Calculated properties

BaZnOSe (Pm) | PBE | cell volume per atom: 23.2 Å³/atom
trigonal InGaSSe (P3m1), +1.2% biaxial strain in the (0001) plane | MACE-MPA-0+D3(BJ) (machine-learned potential) | cell volume per atom: 26.4 Å³/atom
rhombohedral FePd (R-3m) | MEAM (force field) | cell volume per atom: 13.7 Å³/atom
lonsdaleite (C) (P6<sub>3</sub>/mmc) | RPBE | cell volume per atom: 5.8 Å³/atom; vs expt.: volume 5.66 Å³/atom (diffraction)